Simulation summary

Compound, Symmetry, System, Functional, Remark, Computed VBM–CBM gap [eV], lab value
GaAuH₄, "Cmmm, no. 65", -, rev-vdW-DF2, -, 0.00, -
SnHfZn₂O₆, "R3, no. 146", -, DFT (LDA), -, 2.68, -
AlAs, -, +0.5% equibiaxial strain in (001), HSE06@PBE, -, 2.09, unstrained AlAs (F-43m): band gap = 2.16 eV
cubic double perovskite WCdSr₂O₆, -, -, revTPSS, -, 2.89, -
ordered Al₀.₅Ga₀.₅N, "P3m1, no. 156", -1% equibiaxial strain in (11-20), HSE06@PBE, -, 4.32, -
BiRuO3, P4mm, -, PBE+U, -, 0.00, -
GeHf₅N₈, "Pm, no. 6", -, HSE06@PBE, -, 2.28, -
layered hexagonal AlN, P63/mmc, -, B3LYP, -, 5.18, "AlN (phase not stated): band gap = 6.2 eV (298 K, second group's measurement, ±0.1 eV, optical absorption)"
MoTiSeTe₃, "P3m1, no. 156", "uniaxial [11-20] strain of -4.5%, laterally clamped", vdW-DF-cx, -, 0.00, -
WMoSe4, -, "sheet, +2% biaxial strain in its plane", HSE06@PBE, -, 1.70, -
NaSr2Ta3O10, P4/mmm, on the lattice of NaCa2Ta3O10, B3LYP, -, 3.87, -
Ge3Si, P-6m2, -3% uniaxial strain along [0001], DFT-r2SCAN, -, 0.21, -
MoSSe, "P-3m1, no. 164", -3% equibiaxial strain in (0001), HSE06@PBE, -, 1.12, "MoSSe (Janus 1H monolayer, P3m1): optical gap = 1.75 eV (monolayer, 77 K, photoluminescence)"
B2 AlFe, -, -2% uniaxial deformation along [001], DFT (LDA), -, 0.00, "unstrained AlFe (Pm-3m): band gap = 0 eV (metallic, no gap)"
RbCaInP2, P-4m2, "+2.4% biaxial strain in the (001) plane, other dimensions held", HSE06@PBE, -, 1.38, -
Al₂GaBAs₄, "Cm, no. 8", -, DFT-PBE, doubtful: the gap is so narrow that the bands may be crossed or inverted, 0.09, -
SnZnBeGeP₄, "I-4, no. 82", sheared by +2.25% between the [001] and [110] axes, DFT-PBEsol, -, 0.89, -
ordered WS₀.₅SeTe₀.₅, "Cm, no. 8", -, r²SCAN+D3(BJ), -, 0.96, -
AgSbO₂, "P4mm, no. 99", -, PBE0@PBE, "doubtful: the step to a band edge, which was taken from another method's bands, may not hold here", 2.35, -
ordered W₀.₅Mo₀.₅Te₂, "P-6m2, no. 187", +1.6% equibiaxial strain in (0001), HSE06@PBE, -, 1.05, -
rhombohedral MoS₂, -, +3.6% uniaxial deformation along [11-20], GFN1-xTB (tight binding), doubtful: it relaxed to a cell whose proportions differ from the given one's by over 8%, 0.88, -
ordered Cd₀.₇₅Zn₀.₂₅Se, "Pm, no. 6", under an applied pressure of 2 GPa, DFT-PBEsol, -, 0.66, -
MgCuP, Pnma, -, DFT (LDA), -, 0.00, -
CaF2, Fm-3m, +2% biaxial strain in the (001) plane, GW (G0W0@PBE), -, 10.28, "unstrained CaF2 (fluorite, Fm-3m): band gap = 12.0 eV"
ZnCuS₂, "P-4m2, no. 115", -, DFT-PBEsol, -, 0.00, -
La₂GeBr₂, -, atomically thin sheet, DFT-r2SCAN, -, 0.70, -
ordered Sn₀.₅Ge₀.₅O₂, "Cmmm, no. 65", +1.5% uniaxial deformation along [010], WC, -, 0.48, -
TaTiC₂, "P2/m, no. 10", -0.75% uniaxial deformation along [001], TPSS, -, 0.00, -
SrAl2HfO6, R32, at 4.5 GPa, DFT-PBEsol, -, 3.84, -
Nb₂BiTaLi₄O₁₂, "R3, no. 146", +3% uniaxial deformation along [0001], r²SCAN+D3(BJ), -, 2.29, -
GeZrO₄, "P-4m2, no. 115", -, HSE06@PBE, -, 2.30, -
Pb₂Ca, "P6₃/mmc, no. 194", "(0001) biaxial strain, ε_∥ = -3%, ε_⊥ = 0", DFT-r2SCAN, -, 0.00, -